Simulation summary

Within r²SCAN+D3(BJ)+SOC, the neutral H<sub>i</sub> defect in Nb<sub>2</sub>IrRh (P4/mmm, No. 123) (32-atom cell, from the pure elements) (remark: doubtful: it includes the strain energy of another functional's geometry) is found to have a formation energy of -0.09 eV.
The Rh<sub>Se</sub> defect (site 2 of 2) in 3R-gallium(II) selenide (1 in 14) was studied in HSE06, where its calculated widest gap near the Fermi level equals 1.345 eV and its calculated gap between filled and empty levels equals 0.000 eV. In experiments on undoped GaSe (R3m), the band gap is 2.0 eV.